Simulation summary

TiSi₄C₅ [R3m], neutral vacant C site (site 5 of 5), 40-atom supercell, elemental reference states | PET-MAD-S 1.6 (machine-learned potential) | formation enthalpy 3.9 eV
ordered Ge₀.₂₅Si₀.₇₅O₂ [Immm] | PBEsol | length of lattice vector a 5.465 Å | lattice parameter b 5.994 Å | c-axis lattice parameter 6.043 Å | density 4.779 g/cm^3 | average distance from each atom to its closest neighbor 1.779 Å | minimum atomic pair distance r_min 1.763 Å
AgCuS [Pnma], (010) facet, 4.0 Å thick | PBEsol | E_surf 0.4 J m-2
SnGe₂SeTe₂ [Cm], (010) facet, 8.3 Å thick | PBEsol | E_surf 0.3 J m-2
1H-CaAlSi, (112̄0) facet, 6.3 Å thick | r²SCAN (remark: doubtful: it includes the strain energy of another functional's geometry) | E_surf 1.1 J m-2
cubic CdSe [F4̄3m], (110) facet, 8.6 Å thick | PBE+D4 | IP 5.7 eV [lab value: CdSe (phase not stated): ionisation energy 6.62 eV (single crystal, (110) face, 1x1 surface)]
W2MoN3 [Amm2], neutral W vacancy (site 2 of 2), 30-atom cell, from the pure elements | PBEsol | formation enthalpy -2.1 eV
BiSbSe₂Te [R3̄m], sheet, number of layers: 2 | HSE06 | computed bandgap 1.1 eV [lab value: bulk BiSbSe2Te (alloy, R-3m): band gap 0.16 eV (300 K, onset of infrared transmittance)]
NbMoW2S3Se5 [Pm] | r²SCAN+rVV10 (remark: doubtful: it includes the strain energy of another functional's geometry) | enthalpy of mixing ΔH_mix from the Pm end members NbW₃S₃Se₅ and NbMo₃S₃Se₅ -1.349 meV/atom
BaMn₂Sb₂ [I4/mmm], (101) facet, 4.2 Å thick | r²SCAN (remark: not the ground state) | magnetic moment 1.6 μ_B/atom
ZrSn₂PtSe₈ [P2/m] | LDA (remark: doubtful: the gap is so narrow that the bands may be crossed or inverted) | computed bandgap 0.1 eV
chalcopyrite CuGaS2 [I-42d], (110) surface, 3.8 Å film | LDA | CBM depth below vacuum 3.8 eV